Relaxed structures from a DFT study of W on Hf's site in HfSiO4 (I41/amd)

They can include metastable forms and reference structures, such as a clean host or a free molecule. Learned potentials proposed many of the starting structures, and made any amorphous part.

A periodic cell (Hf15O64Si16W, charge +2), relaxed in r2SCAN with forces of up to 0.27 eV/Å left:
96
Lattice="6.5812 -6.5812 5.9708 6.5812 6.5812 5.9708 -6.5812 -6.5812 5.9708" pbc="T T T"
O -1.212 -1.646 2.645
O 1.213 -1.646 2.646
Si 0 -1.646 3.731
Hf 3.287 1.642 3.729
O 3.322 -2.866 4.155
O 3.322 -0.427 4.155
O 0 -2.859 4.816
O -0.001 -0.433 4.817
Hf 0.001 -4.942 5.223
Si 3.344 -1.646 5.217
O -4.523 -4.921 5.645
O -2.079 -4.936 5.632
O 2.081 -4.937 5.631
O 4.523 -4.922 5.644
O 2.081 1.644 5.631
O 4.524 1.629 5.643
O 2.155 -1.647 6.324
O 4.644 -1.647 6.276
Si -3.295 -4.932 6.717
Si 3.295 -4.933 6.716
Hf 0.001 -1.645 6.701
W 6.581 -1.644 6.722
Si 3.296 1.639 6.715
Hf 6.584 4.936 6.732
O 0.001 -6.156 7.118
O 6.581 -6.073 7.109
O 0 -3.714 7.128
O 6.581 2.782 7.11
O 6.581 -3.583 7.154
O 6.581 0.291 7.154
O -3.29 -6.148 7.801
O 3.292 -6.147 7.801
O -3.306 -3.704 7.789
O 3.306 -3.704 7.788
O 3.306 0.412 7.788
O 3.292 2.853 7.801
Hf -3.287 -8.228 8.21
Hf 3.286 -8.228 8.21
Si 0.001 -4.94 8.197
Si 6.582 -4.882 8.214
Hf 3.245 -1.646 8.241
Si 6.582 1.591 8.214
O 5.413 -1.647 8.516
O 7.75 -1.647 8.515
O -1.21 -1.646 8.618
O 1.21 -1.646 8.618
O -1.212 -8.228 8.655
O 1.212 -8.228 8.656
O -1.208 -4.949 9.292
O 1.208 -4.949 9.292
O 5.362 -4.906 9.277
O 7.8 -4.906 9.278
O 5.363 1.614 9.277
O 7.8 1.614 9.278
Si 0 -8.228 9.721
Hf 3.293 -4.938 9.703
Si 0 -1.646 9.701
Si 6.581 -1.646 9.681
Hf 3.292 1.646 9.703
Hf 9.869 1.646 9.7
O 3.261 -9.446 10.126
O 3.261 -7.008 10.126
O 3.302 -2.854 10.112
O 9.862 -2.855 10.112
O 3.303 -0.438 10.112
O 9.862 -0.438 10.113
O 6.582 -2.857 10.748
O 6.582 -0.435 10.748
O -0.001 -2.856 10.785
O 0 -0.437 10.785
O -0.001 -9.393 10.89
O 0 -7.063 10.89
Hf 0.001 -11.565 11.163
Si 3.238 -8.227 11.189
Hf 0.002 -4.891 11.164
Hf 6.581 -4.932 11.194
Si 3.294 -1.646 11.207
Si 9.87 -1.646 11.207
O 2.059 -4.953 11.615
O 4.501 -4.937 11.603
O 1.937 -8.228 12.247
O 4.428 -8.228 12.295
O 2.069 -1.646 12.276
O 4.51 -1.646 12.286
O 8.653 -1.646 12.286
O 11.095 -1.646 12.276
Si 3.286 -4.942 12.688
Hf 6.582 -1.647 12.686
O 6.582 -6.159 13.098
O 6.582 -3.717 13.089
O 3.276 -6.17 13.759
O 3.29 -3.726 13.772
Hf 3.336 -8.227 14.212
Si 6.581 -4.934 14.167
O 5.373 -4.925 15.263
O 7.789 -4.925 15.262

A periodic cell (Hf15O64Si16W, atomic moments summing to 1.9 μB), relaxed in r2SCAN with forces of up to 0.16 eV/Å left:
96
Lattice="6.5812 -6.5812 5.9708 6.5812 6.5812 5.9708 -6.5812 -6.5812 5.9708" pbc="T T T"
O -1.221 -1.642 2.656
O 1.221 -1.642 2.657
Si 0 -1.637 3.727
Hf 3.284 1.642 3.726
O 3.33 -2.86 4.15
O 3.308 -0.428 4.157
O 0 -2.846 4.82
O 0 -0.421 4.804
Hf -0.001 -4.925 5.231
Si 3.337 -1.647 5.234
O -4.5 -4.956 5.628
O 4.5 -4.956 5.627
O -2.07 -4.933 5.643
O 2.071 -4.933 5.642
O 2.076 1.644 5.635
O 4.508 1.655 5.634
O 2.108 -1.65 6.308
O 4.552 -1.647 6.327
Si -3.293 -4.939 6.715
Si 3.293 -4.939 6.714
Hf 0 -1.643 6.704
Si 3.293 1.645 6.716
Hf 6.583 4.961 6.713
W 6.582 -1.535 6.864
O -0.001 -6.141 7.117
O 6.581 -6.131 7.14
O 0.001 -3.714 7.146
O 6.579 -3.684 7.078
O 6.583 0.502 7.122
O 6.581 2.896 7.13
O -3.296 -6.153 7.8
O 3.297 -6.152 7.799
O -3.288 -3.721 7.794
O 3.289 -3.722 7.795
O 3.318 0.422 7.788
O 3.283 2.86 7.798
Hf -3.284 -8.224 8.213
Hf 3.284 -8.223 8.215
Si 0 -4.944 8.212
Si 6.582 -4.882 8.186
Hf 3.274 -1.649 8.212
Si 6.582 1.698 8.224
O -1.214 -8.174 8.618
O 1.214 -8.167 8.616
O 7.78 -1.65 8.623
O -1.214 -1.645 8.616
O 1.214 -1.645 8.616
O 5.382 -1.641 8.622
O -1.212 -4.969 9.298
O 1.213 -4.971 9.297
O 5.367 -4.9 9.279
O 7.795 -4.898 9.28
O 5.363 1.673 9.296
O 7.8 1.675 9.298
Si 0.001 -8.28 9.707
Hf 3.298 -4.939 9.701
Si 0 -1.658 9.7
Si 6.581 -1.64 9.734
Hf 3.279 1.641 9.707
Hf 9.884 1.642 9.702
O 3.251 -9.442 10.12
O 3.276 -7.008 10.127
O 3.293 -2.862 10.112
O 9.873 -2.861 10.113
O 3.312 -0.438 10.108
O 9.851 -0.438 10.108
O 0.007 -9.628 10.541
O -0.001 -2.882 10.768
O 6.578 -2.854 10.797
O -0.001 -0.454 10.791
O 6.585 -0.415 10.782
O -0.003 -7.132 10.884
Hf 0.002 -11.521 11.178
Si 3.245 -8.227 11.204
Hf 0.002 -4.943 11.195
Hf 6.58 -4.933 11.187
Si 3.294 -1.647 11.197
Si 9.869 -1.647 11.197
O 2.074 -4.926 11.606
O 4.507 -4.938 11.608
O 2.029 -8.225 12.296
O 4.474 -8.232 12.277
O 8.653 -1.65 12.276
O 2.076 -1.644 12.271
O 4.511 -1.647 12.275
O 11.087 -1.642 12.273
Si 3.289 -4.937 12.688
Hf 6.58 -1.638 12.711
O 6.581 -6.161 13.066
O 6.584 -3.723 13.123
O 3.263 -6.16 13.759
O 3.299 -3.72 13.769
Hf 3.306 -8.23 14.179
Si 6.582 -4.967 14.175
O 5.348 -5.037 15.225
O 7.817 -5.041 15.223

A periodic cell (Hf15O64Si16W, charge -2, atomic moments summing to 1.9 μB), relaxed in r2SCAN with forces of up to 0.22 eV/Å left:
96
Lattice="6.5812 -6.5812 5.9708 6.5812 6.5812 5.9708 -6.5812 -6.5812 5.9708" pbc="T T T"
O -1.224 -1.65 2.675
O 1.224 -1.65 2.676
Si 0 -1.65 3.738
Hf 3.305 1.648 3.735
O 3.333 -2.866 4.146
O 3.334 -0.432 4.147
O 0 -2.872 4.808
O 0 -0.428 4.807
Hf -0.001 -4.961 5.22
Si 3.358 -1.649 5.241
O -4.513 -4.919 5.645
O -2.08 -4.947 5.641
O 2.081 -4.947 5.64
O 4.513 -4.919 5.644
O 2.081 1.649 5.639
O 4.513 1.622 5.644
O 2.072 -1.649 6.259
O 4.523 -1.651 6.359
Si -3.298 -4.938 6.72
Si 3.298 -4.938 6.719
Hf 0 -1.648 6.69
Si 3.297 1.64 6.719
Hf 6.583 4.933 6.727
O 0 -6.147 7.123
O 6.581 -3.759 7.138
O 0 -3.722 7.11
O 6.581 0.456 7.141
O 6.581 -6.179 7.156
O 6.581 2.88 7.156
W 6.582 -1.654 7.288
O -3.299 -6.159 7.792
O 3.299 -6.158 7.793
O -3.276 -3.732 7.804
O 3.275 -3.734 7.804
O 3.275 0.435 7.803
O 3.299 2.86 7.793
Hf -3.275 -8.231 8.214
Hf 3.275 -8.23 8.216
Si 6.582 -4.958 8.22
Si 0 -4.928 8.203
Hf 3.238 -1.649 8.196
Si 6.582 1.658 8.221
O -1.216 -8.229 8.563
O 1.217 -8.229 8.563
O -1.192 -1.649 8.603
O 1.192 -1.649 8.602
O 5.063 -1.637 8.915
O 8.1 -1.636 8.916
O -1.228 -4.891 9.259
O 1.228 -4.891 9.258
O 5.361 -4.944 9.3
O 7.802 -4.943 9.301
O 5.36 1.645 9.3
O 7.802 1.645 9.302
Si 6.581 -1.651 9.646
Si 0 -8.23 9.68
Hf 3.275 -4.933 9.71
Si 0 -1.649 9.712
Hf 3.273 1.635 9.709
Hf 9.889 1.635 9.705
O 3.249 -9.447 10.117
O 3.248 -7.013 10.117
O 3.156 -2.892 10.159
O 10.007 -2.892 10.158
O 3.152 -0.404 10.161
O 10.011 -0.405 10.161
O 0 -9.554 10.569
O 0 -6.907 10.569
O -0.001 -2.869 10.785
O 6.581 -2.868 10.782
O -0.001 -0.431 10.787
O 6.582 -0.433 10.782
Hf 0.001 -11.452 11.188
Si 3.224 -8.23 11.211
Hf 0.002 -5.011 11.189
Hf 6.58 -4.92 11.191
Si 3.247 -1.649 11.193
Si 9.916 -1.649 11.193
O 2.068 -4.96 11.616
O 4.501 -4.932 11.611
O 4.51 -8.231 12.228
O 4.492 -1.648 12.24
O 8.671 -1.649 12.241
O 2.058 -8.232 12.328
O 11.097 -1.65 12.314
O 2.065 -1.65 12.314
Si 3.284 -4.941 12.69
Hf 6.581 -1.65 12.653
O 6.582 -6.157 13.079
O 6.582 -3.732 13.094
O 3.306 -6.147 13.774
O 3.282 -3.72 13.763
Hf 3.343 -8.23 14.164
Si 6.581 -4.951 14.173
O 5.354 -4.989 15.229
O 7.809 -4.989 15.229

A periodic cell (Hf15O64Si16W, charge -4), relaxed in r2SCAN with forces of up to 0.23 eV/Å left:
96
Lattice="6.5812 -6.5812 5.9708 6.5812 6.5812 5.9708 -6.5812 -6.5812 5.9708" pbc="T T T"
O -1.23 -1.641 2.698
O 1.24 -1.617 2.67
Si 0.017 -1.643 3.732
Hf 3.328 1.639 3.751
O 3.175 -2.858 4.106
O 3.345 -0.438 4.161
O 0.023 -2.866 4.804
O 0.007 -0.432 4.821
Hf 0.026 -4.944 5.217
Si 3.304 -1.68 5.222
O -4.441 -4.954 5.622
O 4.498 1.671 5.644
O -2.034 -4.94 5.668
O 2.081 -4.944 5.659
O 4.503 -4.896 5.656
O 2.085 1.663 5.676
O 4.494 -1.759 6.312
O 2.068 -1.633 6.283
Si -3.269 -4.936 6.726
Si 3.303 -4.939 6.726
Hf 0.01 -1.641 6.731
Si 3.306 1.647 6.736
Hf 6.6 4.972 6.69
O 0.055 -6.114 7.103
O 0.032 -3.705 7.128
O 6.61 0.504 7.093
O 6.575 -6.226 7.249
O 6.588 2.936 7.197
O 6.795 -3.757 7.297
O -3.302 -6.157 7.798
O 3.315 -6.166 7.798
O -3.27 -3.743 7.827
O 3.286 -3.749 7.83
O 3.298 0.429 7.805
O 3.314 2.863 7.807
Hf -3.241 -8.223 8.201
Hf 3.299 -8.238 8.211
Si 0.018 -4.921 8.21
Hf 3.368 -1.661 8.185
Si 6.596 1.655 8.203
Si 6.631 -4.989 8.27
O 1.226 -8.237 8.528
O -1.172 -8.031 8.474
O 1.236 -1.657 8.621
O -1.192 -1.641 8.615
O 5.266 -1.656 8.801
O 7.924 -1.642 8.826
O -1.232 -4.878 9.232
O 5.383 -4.951 9.333
O 1.244 -4.939 9.269
O 5.375 1.641 9.302
O 7.809 1.644 9.306
O 7.827 -5.016 9.383
Si 0.045 -8.234 9.687
Hf 3.292 -4.947 9.715
Si 6.589 -1.657 9.686
Si 0.021 -1.649 9.72
Hf 3.28 1.636 9.722
Hf 9.919 1.638 9.713
O 3.338 -9.454 10.113
O 3.241 -7.026 10.13
O 3.247 -2.892 10.134
O 9.945 -2.881 10.144
O 3.242 -0.423 10.128
O -0.779 -9.567 10.247
O 9.931 -0.413 10.158
O -0.197 -6.86 10.606
O 0.006 -2.903 10.764
O 6.588 -2.877 10.799
O 0.043 -0.477 10.825
O 6.582 -0.433 10.796
Si 3.263 -8.253 11.21
Hf -0.002 -4.98 11.248
Hf 6.599 -4.933 11.231
Si 3.274 -1.655 11.177
Si 9.903 -1.65 11.196
Hf 0.024 -11.129 11.288
O 4.518 -4.983 11.633
O 2.101 -4.927 11.599
W 0.085 -8.631 11.987
O 4.538 -8.212 12.237
O 4.508 -1.652 12.22
O 8.674 -1.659 12.249
O 2.1 -1.669 12.298
O 11.091 -1.66 12.305
O 2.143 -8.3 12.369
Si 3.292 -4.954 12.699
Hf 6.58 -1.624 12.67
O 6.675 -6.146 13.096
O 6.534 -3.724 13.118
O 3.23 -6.165 13.765
O 3.325 -3.721 13.755
Hf 3.255 -8.234 14.193
Si 6.571 -4.947 14.205
O 5.286 -5.159 15.131
O 7.802 -4.827 15.254

A periodic cell (Hf15O64Si16W, charge -3, atomic moments summing to 1 μB), relaxed in r2SCAN with forces of up to 0.41 eV/Å left:
96
Lattice="6.5812 -6.5812 5.9708 6.5812 6.5812 5.9708 -6.5812 -6.5812 5.9708" pbc="T T T"
O -1.228 -1.649 2.687
O 1.228 -1.649 2.687
Si 0 -1.649 3.744
Hf 3.311 1.656 3.737
O 3.335 -2.865 4.145
O 3.336 -0.433 4.146
O -0.001 -2.877 4.803
O 0 -0.421 4.803
Hf 0 -4.983 5.216
Si 3.354 -1.649 5.243
O -4.508 -4.914 5.643
O -2.079 -4.949 5.638
O 2.079 -4.949 5.639
O 4.508 -4.914 5.644
O 4.509 1.617 5.644
O 2.08 1.651 5.638
O 2.054 -1.649 6.235
O 4.509 -1.65 6.366
Si -3.296 -4.941 6.718
Si 3.296 -4.941 6.718
Hf 0 -1.649 6.695
Si 3.296 1.642 6.718
Hf 6.581 4.932 6.731
O 0 -6.147 7.122
O 6.582 -3.792 7.084
O 0 -3.724 7.108
O 6.582 0.494 7.084
O 6.582 -6.194 7.181
O 6.582 2.896 7.181
W 6.582 -1.65 7.335
O -3.302 -6.162 7.789
O 3.302 -6.162 7.789
O -3.271 -3.742 7.805
O 3.27 -3.741 7.805
O 3.27 0.443 7.805
O 3.301 2.864 7.79
Hf -3.273 -8.23 8.211
Hf 3.273 -8.23 8.21
Si 0 -4.929 8.201
Si 6.582 -4.936 8.213
Hf 3.239 -1.649 8.19
Si 6.582 1.638 8.213
O -1.218 -8.23 8.554
O 1.218 -8.23 8.555
O -1.186 -1.649 8.602
O 1.186 -1.649 8.603
O 4.982 -1.647 8.975
O 8.181 -1.647 8.975
O -1.23 -4.897 9.252
O 1.229 -4.898 9.252
O 5.36 -4.929 9.297
O 7.803 -4.928 9.298
O 5.36 1.63 9.297
O 7.803 1.63 9.297
Si 6.581 -1.649 9.586
Si 0 -8.23 9.669
Hf 3.271 -4.925 9.707
Si 0 -1.649 9.717
Hf 3.271 1.628 9.707
Hf 9.892 1.627 9.708
O 3.247 -9.446 10.116
O 3.247 -7.014 10.117
O 3.112 -2.904 10.181
O 10.051 -2.905 10.18
O 3.111 -0.393 10.181
O 10.052 -0.393 10.181
O 0 -9.552 10.557
O 0 -6.909 10.557
O 0 -2.87 10.791
O 6.581 -2.854 10.794
O 0 -0.429 10.791
O 6.581 -0.444 10.794
Hf 0 -11.444 11.193
Si 3.228 -8.23 11.214
Hf 0 -5.017 11.193
Hf 6.582 -4.896 11.187
Si 3.233 -1.649 11.192
Si 9.93 -1.649 11.191
O 2.073 -4.965 11.614
O 4.502 -4.93 11.609
O 4.528 -8.23 12.206
O 4.481 -1.648 12.235
O 8.682 -1.649 12.234
O 2.072 -8.231 12.337
O 2.063 -1.65 12.328
O 11.1 -1.65 12.327
Hf 6.582 -1.649 12.624
Si 3.285 -4.939 12.689
O 6.581 -6.155 13.078
O 6.581 -3.732 13.093
O 3.311 -6.138 13.776
O 3.28 -3.718 13.76
Hf 3.343 -8.23 14.161
Si 6.581 -4.95 14.171
O 5.352 -4.982 15.223
O 7.811 -4.982 15.223

A periodic cell (Hf15O64Si16W, charge +1, atomic moments summing to 0.9 μB), relaxed in r2SCAN with forces of up to 0.22 eV/Å left:
96
Lattice="6.5812 -6.5812 5.9708 6.5812 6.5812 5.9708 -6.5812 -6.5812 5.9708" pbc="T T T"
O -1.214 -1.642 2.646
O 1.214 -1.643 2.646
Si 0 -1.643 3.731
Hf 3.29 1.646 3.733
O 3.3 -2.86 4.147
O 3.299 -0.426 4.147
O 0 -2.856 4.816
O 0 -0.429 4.815
Hf 0 -4.93 5.219
Si 3.319 -1.643 5.223
O -4.511 -4.934 5.639
O -2.073 -4.935 5.634
O 2.073 -4.935 5.634
O 4.511 -4.933 5.64
O 2.072 1.649 5.634
O 4.511 1.645 5.641
O 2.108 -1.643 6.314
O 4.561 -1.642 6.293
Si -3.289 -4.936 6.716
Si 3.289 -4.935 6.716
Hf 0.001 -1.642 6.71
W 6.581 -1.642 6.718
Si 3.289 1.649 6.716
Hf 6.58 4.937 6.722
O 0 -6.157 7.121
O 6.582 -6.117 7.117
O 0 -3.713 7.136
O 6.582 -3.664 7.139
O 6.582 2.827 7.116
O 6.582 0.372 7.158
O -3.289 -6.152 7.798
O 3.289 -6.152 7.798
O -3.29 -3.715 7.794
O 3.29 -3.714 7.794
O 3.29 0.428 7.793
O 3.289 2.866 7.798
Hf -3.294 -8.225 8.211
Hf 3.294 -8.225 8.21
Si 0 -4.941 8.204
Si 6.581 -4.907 8.209
Hf 3.271 -1.643 8.208
Si 6.581 1.618 8.211
O 5.412 -1.649 8.521
O 7.751 -1.648 8.522
O -1.215 -1.641 8.62
O 1.216 -1.641 8.621
O -1.215 -8.222 8.655
O 1.216 -8.222 8.654
O -1.21 -4.959 9.296
O 1.21 -4.958 9.297
O 5.364 -4.926 9.285
O 7.799 -4.927 9.284
O 5.362 1.644 9.286
O 7.801 1.644 9.286
Si 0.001 -8.221 9.724
Hf 3.292 -4.936 9.701
Si 0 -1.642 9.701
Si 6.581 -1.645 9.681
Hf 3.292 1.65 9.7
Hf 9.871 1.649 9.702
O 3.283 -9.441 10.118
O 3.283 -7.007 10.118
O 3.314 -2.854 10.105
O 9.848 -2.854 10.105
O 3.316 -0.433 10.106
O 9.846 -0.432 10.106
O 6.582 -2.86 10.75
O 6.581 -0.428 10.748
O 0.001 -2.858 10.781
O 0.001 -0.427 10.782
O 0 -9.391 10.883
O 0.001 -7.054 10.885
Hf -0.001 -11.535 11.194
Si 3.263 -8.225 11.194
Hf -0.001 -4.909 11.191
Hf 6.582 -4.936 11.192
Si 3.3 -1.643 11.198
Si 9.864 -1.643 11.197
O 2.07 -4.936 11.611
O 4.509 -4.932 11.605
O 2.021 -8.225 12.264
O 4.473 -8.224 12.285
O 2.072 -1.643 12.266
O 4.515 -1.644 12.282
O 8.648 -1.643 12.281
O 11.091 -1.643 12.266
Si 3.292 -4.932 12.687
Hf 6.582 -1.642 12.686
O 6.581 -6.151 13.106
O 6.581 -3.709 13.093
O 3.29 -6.154 13.764
O 3.292 -3.716 13.769
Hf 3.312 -8.225 14.18
Si 6.582 -4.924 14.177
O 5.372 -4.908 15.268
O 7.791 -4.908 15.269

A periodic cell (Hf15O64Si16W, charge -1, atomic moments summing to 2.8 μB), relaxed in r2SCAN with forces of up to 0.30 eV/Å left:
96
Lattice="6.5812 -6.5812 5.9708 6.5812 6.5812 5.9708 -6.5812 -6.5812 5.9708" pbc="T T T"
O -1.241 -1.619 2.653
O 1.204 -1.622 2.653
Si -0.019 -1.619 3.718
Hf 3.28 1.672 3.722
O 3.29 -2.836 4.138
O 3.288 -0.404 4.138
O -0.019 -2.834 4.798
O -0.018 -0.406 4.8
Hf -0.021 -4.903 5.229
Si 3.309 -1.619 5.226
O -4.521 -4.915 5.625
O -2.093 -4.904 5.639
O 2.057 -4.904 5.637
O 4.484 -4.918 5.623
O 2.057 1.667 5.637
O 4.486 1.677 5.623
O 2.062 -1.621 6.284
O 4.5 -1.62 6.32
Si -3.315 -4.907 6.711
Si 3.279 -4.907 6.711
Hf -0.02 -1.619 6.696
Si 3.279 1.668 6.709
Hf 6.565 4.969 6.702
W 6.565 -1.619 7.033
O -0.016 -6.112 7.137
O 6.563 -6.146 7.143
O -0.017 -3.682 7.107
O 6.562 -3.733 7.112
O 6.565 0.494 7.11
O 6.561 2.912 7.144
O -3.314 -6.125 7.788
O 3.276 -6.125 7.788
O -3.323 -3.692 7.79
O 3.287 -3.692 7.789
O 3.286 0.453 7.789
O 3.277 2.884 7.788
Hf -3.299 -8.2 8.203
Hf 3.262 -8.201 8.206
Si -0.019 -4.888 8.204
Si 6.563 -4.924 8.209
Hf 3.26 -1.62 8.196
Si 6.563 1.686 8.206
O -1.24 -8.198 8.582
O 1.202 -8.202 8.583
O -1.231 -1.619 8.608
O 1.194 -1.621 8.608
O 5.295 -1.617 8.754
O 7.831 -1.62 8.754
O 5.346 -4.909 9.294
O 7.779 -4.908 9.296
O -1.25 -4.846 9.256
O 1.214 -4.845 9.256
O 5.348 1.668 9.292
O 7.777 1.672 9.295
Si -0.02 -8.2 9.689
Hf 3.267 -4.907 9.697
Si -0.018 -1.621 9.698
Hf 3.263 1.668 9.7
Hf 9.862 1.669 9.691
Si 6.563 -1.62 9.781
O 3.257 -9.416 10.106
O 3.253 -6.982 10.108
O 3.25 -2.838 10.115
O 9.878 -2.838 10.116
O 3.249 -0.4 10.116
O 9.875 -0.401 10.116
O -0.023 -9.527 10.576
O -0.017 -6.879 10.585
O -0.02 -2.838 10.776
O 6.562 -2.848 10.826
O -0.019 -0.405 10.775
O 6.564 -0.391 10.827
Hf -0.015 -11.452 11.176
Si 3.236 -8.2 11.194
Hf -0.018 -4.958 11.175
Hf 6.561 -4.919 11.197
Si 3.263 -1.619 11.188
Si 9.862 -1.62 11.189
O 2.059 -4.899 11.595
O 4.487 -4.918 11.61
O 2.044 -8.205 12.288
O 4.482 -8.2 12.254
O 2.056 -1.622 12.275
O 4.487 -1.62 12.257
O 8.639 -1.621 12.259
O 11.069 -1.619 12.276
Si 3.264 -4.913 12.683
Hf 6.561 -1.619 12.724
O 6.566 -6.136 13.074
O 6.562 -3.708 13.11
O 3.252 -6.131 13.759
O 3.269 -3.695 13.76
Hf 3.284 -8.202 14.162
Si 6.562 -4.934 14.174
O 5.33 -4.982 15.226
O 7.795 -4.976 15.225

A periodic cell (Hf15O64Si16W, charge -1, atomic moments summing to 2.8 μB), relaxed in r2SCAN with forces of up to 0.19 eV/Å left:
96
Lattice="6.5812 -6.5812 5.9708 6.5812 6.5812 5.9708 -6.5812 -6.5812 5.9708" pbc="T T T"
O -1.246 -1.655 2.685
O 1.196 -1.654 2.673
Si -0.023 -1.655 3.749
Hf 3.284 1.653 3.746
O 3.253 -2.871 4.163
O 3.282 -0.437 4.163
O -0.02 -2.879 4.813
O -0.021 -0.435 4.824
Hf -0.02 -4.948 5.236
Si 3.241 -1.655 5.244
O 4.48 1.637 5.647
O -4.521 -4.958 5.651
O -2.093 -4.933 5.655
O 2.057 -4.945 5.654
O 4.489 -4.925 5.651
O 2.05 1.643 5.655
O 2.016 -1.642 6.309
O 4.405 -1.676 6.372
Si -3.311 -4.942 6.736
Si 3.277 -4.936 6.733
W 6.462 -1.756 6.734
Hf -0.038 -1.649 6.729
Si 3.271 1.639 6.731
Hf 6.562 4.912 6.738
O 6.544 -3.808 7.093
O -0.02 -3.718 7.116
O 6.537 0.421 7.059
O -0.018 -6.151 7.174
O 6.568 -6.199 7.158
O 6.566 2.851 7.167
O -3.305 -6.164 7.811
O 3.272 -6.157 7.811
O -3.314 -3.733 7.819
O 3.283 -3.724 7.817
O 3.261 0.426 7.814
O 3.278 2.854 7.814
Hf -3.306 -8.237 8.226
Hf 3.266 -8.234 8.231
Si 6.559 -4.973 8.222
Si -0.016 -4.91 8.223
Hf 3.285 -1.648 8.235
Si 6.558 1.585 8.195
O -1.242 -8.28 8.615
O 1.202 -8.261 8.582
O -1.214 -1.653 8.626
O 1.213 -1.65 8.647
O 5.402 -1.595 8.668
O 7.951 -1.637 8.916
O 5.343 -4.957 9.303
O -1.248 -4.854 9.276
O 7.776 -4.934 9.304
O 1.218 -4.837 9.273
O 5.345 1.608 9.293
O 7.773 1.581 9.292
Si -0.006 -8.19 9.678
Hf 3.263 -4.943 9.722
Si -0.01 -1.642 9.719
Hf 3.275 1.644 9.719
Hf 9.852 1.629 9.714
Si 6.604 -1.639 9.759
O 3.238 -9.449 10.144
O 3.214 -7.021 10.145
O 3.3 -2.862 10.131
O 3.275 -0.43 10.137
O 9.943 -2.88 10.159
O 9.962 -0.413 10.167
O -0.01 -6.847 10.527
O 0.042 -9.396 10.765
O 6.513 -2.873 10.824
O -0.02 -2.848 10.811
O -0.02 -0.42 10.791
O 6.527 -0.43 10.855
Hf -0.013 -11.509 11.205
Si 3.217 -8.237 11.242
Hf -0.02 -4.948 11.199
Hf 6.557 -4.939 11.211
Si 3.275 -1.649 11.213
Si 9.885 -1.649 11.213
O 2.063 -4.923 11.617
O 4.488 -4.95 11.626
O 4.483 -8.229 12.27
O 2.054 -1.656 12.285
O 11.075 -1.656 12.323
O 4.479 -1.645 12.301
O 8.643 -1.65 12.261
O 2.053 -8.255 12.379
Si 3.27 -4.943 12.704
Hf 6.56 -1.653 12.705
O 6.556 -6.159 13.121
O 6.568 -3.733 13.107
O 3.29 -6.15 13.792
O 3.264 -3.725 13.781
Hf 3.266 -8.234 14.208
Si 6.564 -4.938 14.193
O 5.354 -4.912 15.278
O 7.782 -4.943 15.269

A periodic cell (Hf15O64Si16W, charge -2, atomic moments summing to 1.9 μB), relaxed in r2SCAN with forces of up to 0.28 eV/Å left:
96
Lattice="6.5812 -6.5812 5.9708 6.5812 6.5812 5.9708 -6.5812 -6.5812 5.9708" pbc="T T T"
O -1.231 -1.627 2.642
O 1.212 -1.626 2.644
Si -0.01 -1.614 3.718
Hf 3.271 1.671 3.702
O 3.302 -2.853 4.132
O 3.266 -0.408 4.128
O -0.011 -2.833 4.785
O -0.012 -0.379 4.773
Hf -0.011 -4.914 5.201
Si 3.269 -1.627 5.21
O -4.52 -4.922 5.608
O -2.087 -4.913 5.618
O 2.067 -4.915 5.618
O 4.498 -4.92 5.608
O 2.073 1.65 5.608
O 4.495 1.688 5.611
O 2.043 -1.619 6.274
O 4.456 -1.619 6.313
W 6.572 -1.591 6.361
Si -3.306 -4.912 6.692
Si 3.284 -4.912 6.693
Hf -0.011 -1.544 6.719
Si 3.286 1.65 6.694
Hf 6.574 4.943 6.734
O 6.571 -3.669 6.936
O 6.57 0.446 7.041
O -0.014 -6.095 7.111
O 6.57 -6.115 7.139
O -0.01 -3.666 7.102
O 6.571 2.874 7.132
O -3.308 -6.131 7.771
O 3.29 -6.13 7.772
O -3.296 -3.697 7.769
O 3.273 -3.697 7.769
O 3.357 0.428 7.755
O 3.234 2.859 7.787
Si 6.571 -4.818 8.132
Hf -3.258 -8.21 8.21
Hf 3.236 -8.208 8.212
Si -0.011 -4.878 8.185
Hf 3.331 -1.627 8.209
Si 6.57 1.616 8.171
O -1.234 -8.155 8.64
O 1.212 -8.138 8.638
O -1.233 -1.626 8.619
O 1.211 -1.628 8.617
O 5.297 -1.663 8.732
O 7.842 -1.663 8.729
O 1.217 -4.869 9.249
O 5.354 -4.823 9.224
O 7.788 -4.824 9.225
O 1.294 1.239 9.214
O -1.238 -4.866 9.251
O 5.355 1.633 9.257
O 7.785 1.633 9.258
O 0.016 -10.079 9.731
Hf 3.288 -4.909 9.676
Si -0.01 -1.641 9.687
Si 6.57 -1.632 9.712
Hf 3.263 1.622 9.677
Hf 9.875 1.624 9.671
Si -0.009 -8.402 9.815
O 3.257 -9.433 10.101
O 3.302 -6.988 10.1
O 3.25 -2.862 10.126
O 9.89 -2.861 10.124
O 3.305 -0.423 10.132
O 9.841 -0.425 10.131
O -0.014 -6.888 10.645
O -0.009 -2.854 10.769
O 6.572 -2.831 10.829
O -0.015 -0.478 10.834
O 6.573 -0.399 10.796
Hf -0.01 -11.611 11.119
Si 3.292 -8.209 11.181
Hf -0.008 -4.916 11.163
Hf 6.569 -4.884 11.223
Si 3.285 -1.644 11.197
Si 9.858 -1.644 11.197
O 2.067 -4.899 11.583
O 4.488 -4.927 11.581
O 4.517 -8.204 12.246
O 2.102 -8.197 12.28
O 2.068 -1.639 12.275
O 4.497 -1.637 12.284
O 8.646 -1.636 12.284
O 11.074 -1.644 12.276
Si 3.275 -4.93 12.667
Hf 6.571 -1.607 12.749
O 6.568 -6.061 13.068
O 6.578 -3.694 13.103
O 3.208 -6.154 13.728
O 3.317 -3.719 13.758
Hf 3.229 -8.206 14.172
Si 6.576 -4.835 14.294
O 5.268 -5.312 15.191
